| Compound | Symmetry | Case | Functional | Remark | Result | observed |
|---|---|---|---|---|---|---|
| trigonal SnGe2SeTe2 | P-3m1 | - | OFR2 | doubtful: the gap is so narrow that the bands may be crossed or inverted | calculated band gap 0.02 eV | - |
| orthorhombic Sc3S4 | Cmmm | - | DFT (PBEsol) | - | minimum optical phonon frequency ω_min at the Γ point (imaginary modes negative) 136.6 1/cm | - |
| orthorhombic Mn2N | Pnnm | biaxially strained by -1% in the (001) plane | MS0 | - | average volume per atom 9.7 A^3/atom | - |
| wurtzite CuH | - | biaxially strained by +1.2% in the (0001) plane | DFT (PBEsol) | - | strain perpendicular to the (0001) plane -1.700 % | - |
| cubic ZrAu7 | Fm-3m | - | DFT (PBEsol) | without LO-TO splitting | top zone-centre optical mode 159 1/cm | - |
| cubic N | Pa-3 | - | r2SCAN meta-GGA | - | onset of the high-absorption region (α ≥ 10/μm) 8.911 eV; optical reflectivity at a wavelength of 589 nm 2.860 %; real part of the complex refractive index at 589 nm 1.407; absorption index k at 589 nm 0.000; real part of the complex refractive index at 193 nm 1.539; absorption index k at 193 nm 0.000 | N2 (Pa-3): refractive index 1.22 (film, at 632.8 nm, 20 K) |
| orthorhombic Mg2Al | Pnma | - | EAM (force field) | doubtful: it relaxed to a cell whose proportions differ from the given one's by over 8% | G_H 21.68 GPa; Hill Young's modulus E_H 54.73 GPa; ΔE (vs. C2/c phase) 8.55 meV/atom; polycrystalline Poisson's ratio ν (Hill average) 0.262; longitudinal acoustic velocity (polycrystalline average) 5.861 km/s; polycrystalline shear wave velocity 3.327 km/s | - |
| monoclinic Ca2Sc3O6 | C2/m | - | HISS | - | near-Fermi-level density of states (DOS, window half-width ≈ 0.4 eV) 0.214 states/eV per atom | - |
| triclinic As2S7 | P-1 | - | PET-OMAD-S+D3(BJ) (machine-learned potential) | - | minimum optical phonon frequency ω_min at the Γ point (imaginary modes negative) 45.06 1/cm | - |
| α-PbO2-type GeO2 | - | biaxially strained by -1% in the (010) plane | DFT (PBEsol) | - | calculated smallest direct gap 2.025 eV | unstrained GeO2 (rutile, P42/mnm): band gap 4.6 eV |
| tetragonal CaHfPb2O6 | P4mm | with the lattice vectors of BaHfPb2O6 | HSE06 hybrid DFT | doubtful: two programs disagree under PBEsol | calculated band gap 2.15 eV | - |
| trigonal SrTlO6I | P312 | - | rSCAN | - | formation enthalpy -1.30 eV atom⁻¹ | - |